Calculated properties

Ir₂ErSi₂ (#139) by r²SCAN -> density of states within about 0.2 eV of the Fermi level 0.489 states/eV per atom, spin polarisation near the Fermi level -41.27 %, largest spin moment on one atom 2.767 μB; vs experimental value: ordered moment = 8.76 μB (for Er, neutron diffraction and Mössbauer study)
WRu2Si (P4/mmm), (110) surface, 6.0 Å film by r2SCAN+SOC -> density of states within about 0.2 eV of the Fermi level 0.680 states/eV per atom